Crystal & Symmetry & System & Method & Remark & Result & experiment \\
\hline
InAuSe2 & P3m1 & - & GGA-PBE & - & heat of formation -0.27 eV per atom & - \\
nickel ditelluride & - & ultrathin sheet & PET-OMat-S (machine-learned potential) & without LO-TO splitting & ω_max(Γ) 230 cm^-1 & - \\
PtIrMoW & Pmm2 & +2% uniaxial strain parallel to [001] & revPBE & - & electronic DOS in a window of about ±0.2 eV centered on the Fermi energy 0.515 states/eV per atom; average Fermi velocity 5.278 10⁵ m/s & - \\
Co2CuAl3 & C2/m & - & PET-OMat-S (machine-learned potential) & - & incompressibility 132 GPa & - \\
CsCl-type AuTi & - & - & GGA-PBEsol & - & average distance from each atom to its closest neighbor 2.791 angstrom; a 3.222 angstrom; mean distance d_avg of the 8 nearest atoms from the Ti site 2.791 angstrom & a = 3.254 Å (diffraction) \\
In2Lu3P5 & C2/m & - & DFT-LDA & - & average volume per atom 20.2 Å³ per atom & - \\
AuTe2I & Pmma & ε_biax = -2.4% in the (001) plane & GGA-PBEsol & - & average volume per atom 29.2 Å³ per atom & unstrained AuTe2I (Pmma): volume 30.24 Å³/atom (diffraction) \\
W2VCN2 & P3m1 & - & GGA-PBEsol & - & average volume per atom 9.7 Å³ per atom & - \\
scandium monosulfide & Fm-3m & in the SmS lattice & GGA-PBE & - & electronic DOS in a window of about ±0.2 eV centered on the Fermi energy 0.829 states/eV per atom; average Fermi velocity 4.997 10⁵ m/s & - \\
hexagonal lanthanum bromide & - & ε_biax = +2.4% in the (0001) plane & GGA-PBEsol & - & average volume per atom 31.0 Å³ per atom & unstrained LaBr3 (P63/m): volume 30.98 Å³/atom (diffraction) \\
BiSbSeTe2 & - & sheet & GGA-PBEsol & without LO-TO splitting & ω_max(Γ) 178 cm^-1 & - \\
cubic perovskite potassium nickel trifluoride & Pm-3m & +1.2% uniaxial strain parallel to [110] & PET-OMat-S (machine-learned potential) & - & elastic strain energy 0.563 meV per atom; uniaxial stress σ (positive in tension) 1.124 GPa & - \\